Ba2AuAs in Fm-3m by hybrid DFT (HSE06) => calculated energy gap 0.94 eV
SnGeSi4 in P3m1, -0.8% uniaxial strain along [0001] by hybrid DFT (HSE06) (remark: doubtful) => calculated energy gap 0.25 eV
Pd3Au in Cmmm by hybrid DFT (HSE06) => calculated energy gap 0.00 eV
ordered Mg0.4Cd0.6S in R-3m by hybrid DFT (HSE06) => calculated energy gap 1.81 eV
LaBi2O4Cl in P4/mmm by PBEsol+D3(BJ)+U => calculated energy gap 1.12 eV; vs experiment: LaBi2O4Cl (P21/c): band gap 2.79 eV (powder, optical absorption edge)
BAl4As5 in I-4 by hybrid DFT (HSE06) => calculated energy gap 1.89 eV
ordered Mg0.25Zn0.25Cd0.5Te in Cm by DFT (r2SCAN) => calculated energy gap 1.58 eV
Ta4WRu in P4/mmm by hybrid DFT (HSE06) => calculated energy gap 0.00 eV
ZrSnTe4 in I-4 by HISS+SOC => calculated energy gap 0.96 eV
TiSn in Pnma by hybrid DFT (HSE06) => calculated energy gap 0.00 eV
B2NP in I-42d by hybrid DFT (HSE06) => calculated energy gap 3.34 eV
CuMn2InS4 in I-42m by B3LYP => calculated energy gap 2.59 eV
CaBeZn2O4 in I-42m by GW (G₀W₀@r2SCAN) => calculated energy gap 4.23 eV
YTi2N3 in P-3m1, on the lattice of YZr2N3 by HSE03+SOC => calculated energy gap 0.00 eV
LiK2AgO2 in I4/mmm by PBEsol+D3 => calculated energy gap 1.68 eV
ordered Ba0.75Ca0.25Se in P4/mmm by mTASK => calculated energy gap 3.85 eV